With r2SCAN, we obtain for Ti₅Rh₆Ge in P2/m a largest atomic magnetic moment of 0.49 μ_B, a saturation magnetization of 0.00 T, an absolute spin polarisation at the Fermi level of 0.00 % and a lowest energy among non-FM spin configurations, referenced to FM of -12 meV per magnetic atom.
With r2SCAN, we obtain for Mn3Pt7 in Cmmm a largest atomic magnetic moment of 4.08 μ_B, a saturation magnetization of 0.00 T, an absolute spin polarisation at the Fermi level of 0.00 % and a lowest energy among non-FM spin configurations, referenced to FM of -60 meV per magnetic atom.
With r2SCAN, we obtain for W2FeB2 in Immm (remark: the magnetic order is undecided) a largest atomic magnetic moment of 1.61 μ_B, a saturation magnetization of 0.00 T, an absolute spin polarisation at the Fermi level of 0.00 % and a lowest energy among non-FM spin configurations, referenced to FM of -2 meV per magnetic atom.
Calculations on FeNbTe2 in P21/c with r2SCAN+rVV10 (remark: the magnetic order is undecided) yield a largest atomic magnetic moment of 2.52 μ_B, a saturation magnetization of 0.24 T, an absolute spin polarisation at the Fermi level of 32 % and a lowest energy among non-FM spin configurations, referenced to FM of 1 meV per magnetic atom.
With r2SCAN+rVV10, we obtain for MnFeCo₆ in Amm2 a largest atomic magnetic moment of 3.36 μ_B, a saturation magnetization of 2.30 T, an absolute spin polarisation at the Fermi level of 61 % and a lowest energy among non-FM spin configurations, referenced to FM of 144 meV per magnetic atom.
Calculations on GdNi₂Zn₃ in P6/mmm with r2SCAN (remark: the magnetic order is undecided) yield a largest atomic magnetic moment of 7.14 μ_B, a saturation magnetization of 0.98 T, an absolute spin polarisation at the Fermi level of 13 % and a lowest energy among non-FM spin configurations, referenced to FM of 3 meV per magnetic atom.
With r2SCAN, we obtain for Hg11Cd12FeO24 in C2/m (remark: the magnetic order is undecided) a largest atomic magnetic moment of 2.91 μ_B, a saturation magnetization of 0.06 T and a lowest energy among non-FM spin configurations, referenced to FM of 0.0 meV per magnetic atom.
With r2SCAN+rVV10, we obtain for BaPaO₃ in Pm3̄m a largest atomic magnetic moment of 0.72 μ_B, a saturation magnetization of 0.00 T and a lowest energy among non-FM spin configurations, referenced to FM of -4 meV per magnetic atom.
With r2SCANh, we obtain for Li₄Ni₂Fe₅O₁₂ in P2₁ (remark: the magnetic order is undecided) a largest atomic magnetic moment of 3.95 μ_B, a saturation magnetization of 0.44 T and a lowest energy among non-FM spin configurations, referenced to FM of -100 meV per magnetic atom.
With r2SCAN+rVV10, we obtain for Sr₂NbMoO₆ in C2/m a largest atomic magnetic moment of 1.35 μ_B, a saturation magnetization of 0.00 T and a lowest energy among non-FM spin configurations, referenced to FM of -167 meV per magnetic atom.
Calculations on Ni₂NbBO₆ in Pnma with r2SCAN+U yield a largest atomic magnetic moment of 1.69 μ_B, a saturation magnetization of 0.00 T and a lowest energy among non-FM spin configurations, referenced to FM of -2 meV per magnetic atom.
With r2SCAN, we obtain for ErFe₃Ge₂ in P6₃/mmc (remark: 4f moments left out; the magnetic order is undecided) a largest atomic magnetic moment of 2.79 μ_B, a saturation magnetization of 0.00 T, an absolute spin polarisation at the Fermi level of 0.00 % and a lowest energy among non-FM spin configurations, referenced to FM of -2 meV per magnetic atom.
With r2SCAN, we obtain for Pr₂Co₂Al in Immm (remark: 4f moments left out) a largest atomic magnetic moment of 1.53 μ_B, a saturation magnetization of 0.26 T, an absolute spin polarisation at the Fermi level of 5 % and a lowest energy among non-FM spin configurations, referenced to FM of 20 meV per magnetic atom.
With r2SCAN+U, we obtain for Zn2NiSeO6 in R3 a largest atomic magnetic moment of 1.68 μ_B, a saturation magnetization of 0.00 T and a lowest energy among non-FM spin configurations, referenced to FM of -1 meV per magnetic atom.
With r2SCAN, we obtain for Ca₇AlRu₁₆O₄₈ in Cm (remark: the magnetic order is undecided) a largest atomic magnetic moment of 1.43 μ_B, a saturation magnetization of 0.15 T and a lowest energy among non-FM spin configurations, referenced to FM of -117 meV per magnetic atom.
Calculations on Pd₃Au₂ in P2₁/m with r2SCAN (remark: the magnetic order is undecided) yield a largest atomic magnetic moment of 0.16 μ_B, a saturation magnetization of 0.06 T, an absolute spin polarisation at the Fermi level of 56 % and a lowest energy among non-FM spin configurations, referenced to FM of 1 meV per magnetic atom.
Calculations on UPtSi in C2/m with r2SCAN yield a largest atomic magnetic moment of 2.21 μ_B, a saturation magnetization of 0.00 T, an absolute spin polarisation at the Fermi level of 0.00 % and a lowest energy among non-FM spin configurations, referenced to FM of -18 meV per magnetic atom. When UPtSi (alloy, Imma) is measured, the ordered moment is 1.3 μB (for U, 1.5 K, neutron powder diffraction).
With r2SCAN, we obtain for Ce₃Ag₄Sn₄ in Immm a largest atomic magnetic moment of 1.04 μ_B, a saturation magnetization of 0.00 T, an absolute spin polarisation at the Fermi level of 0.00 % and a lowest energy among non-FM spin configurations, referenced to FM of -34 meV per magnetic atom.
With r2SCAN, we obtain for La₂Zr₂N₃ in C2/m a largest atomic magnetic moment of 0.12 μ_B, a saturation magnetization of 0.00 T and an absolute spin polarisation at the Fermi level of 0.00 %.
With r2SCAN, we obtain for Na₇Sr₈Mn₈TlH₄₈ in Imm2 a largest atomic magnetic moment of 1.56 μ_B, a saturation magnetization of 0.17 T and a lowest energy among non-FM spin configurations, referenced to FM of -4 meV per magnetic atom.
Calculations on Cr₃RhN in Pm3̄m with r2SCAN yield a largest atomic magnetic moment of 2.32 μ_B, a saturation magnetization of 0.00 T, an absolute spin polarisation at the Fermi level of 0.00 % and a lowest energy among non-FM spin configurations, referenced to FM of -325 meV per magnetic atom.
With r2SCAN, we obtain for V6O11 in P-1 a largest atomic magnetic moment of 1.26 μ_B, a saturation magnetization of 0.55 T, an absolute spin polarisation at the Fermi level of 100 % and a lowest energy among non-FM spin configurations, referenced to FM of 13 meV per magnetic atom.
Calculations on Ba3RuO6 in P21/c with r2SCAN yield a largest atomic magnetic moment of 1.05 μ_B, a saturation magnetization of 0.00 T and a lowest energy among non-FM spin configurations, referenced to FM of -1 meV per magnetic atom.
Calculations on TiV₂O₄ in Cmmm with r2SCAN+U yield a largest atomic magnetic moment of 2.11 μ_B, a saturation magnetization of 0.00 T and a lowest energy among non-FM spin configurations, referenced to FM of -213 meV per magnetic atom.
Calculations on orthorhombic Ni₄Nb₂O₉ in Pbcn with r2SCAN+U+rVV10 yield a largest atomic magnetic moment of 1.67 μ_B, a saturation magnetization of 0.00 T and a lowest energy among non-FM spin configurations, referenced to FM of -16 meV per magnetic atom.
With r2SCAN, we obtain for Ti₃V₃Ge₅ in C2/m a largest atomic magnetic moment of 0.94 μ_B, a saturation magnetization of 0.00 T, an absolute spin polarisation at the Fermi level of 0.00 % and a lowest energy among non-FM spin configurations, referenced to FM of -15 meV per magnetic atom.
Calculations on TbTiGe in I4/mmm with r2SCAN (remark: 4f moments left out) yield a largest atomic magnetic moment of 1.02 μ_B, a saturation magnetization of 0.35 T, an absolute spin polarisation at the Fermi level of 34 % and a lowest energy among non-FM spin configurations, referenced to FM of 90 meV per magnetic atom. Measurements on TbTiGe (P4/nmm) find an ordered moment of 9 μB (for Tb, give or take 0.6, at 2 K, by neutron diffraction, on a powder).
Calculations on Li4Mn3Fe3Nb2O16 in P1 with r2SCAN yield a largest atomic magnetic moment of 3.85 μ_B, a saturation magnetization of 0.04 T and a lowest energy among non-FM spin configurations, referenced to FM of -67 meV per magnetic atom.
Calculations on VRuP in Pnma with r2SCAN yield a largest atomic magnetic moment of 1.60 μ_B, a saturation magnetization of 0.00 T, an absolute spin polarisation at the Fermi level of 0.00 % and a lowest energy among non-FM spin configurations, referenced to FM of -80 meV per magnetic atom.
With r2SCAN, we obtain for Ca₇InNb₈F₄₈ in P1̄ (remark: the magnetic order is undecided) a largest atomic magnetic moment of 0.46 μ_B, a saturation magnetization of 0.07 T, an absolute spin polarisation at the Fermi level of 100 % and a lowest energy among non-FM spin configurations, referenced to FM of 1 meV per magnetic atom.
With r2SCAN, we obtain for La3Si2 in P4/mbm (remark: the magnetic order is undecided) a largest atomic magnetic moment of 0.12 μ_B, a saturation magnetization of 0.06 T, an absolute spin polarisation at the Fermi level of 33 % and a lowest energy among non-FM spin configurations, referenced to FM of 4 meV per magnetic atom.
Calculations on Rb2NpF6 in Cmcm with r2SCAN yield a largest atomic magnetic moment of 2.58 μ_B, a saturation magnetization of 0.00 T and a lowest energy among non-FM spin configurations, referenced to FM of -2 meV per magnetic atom.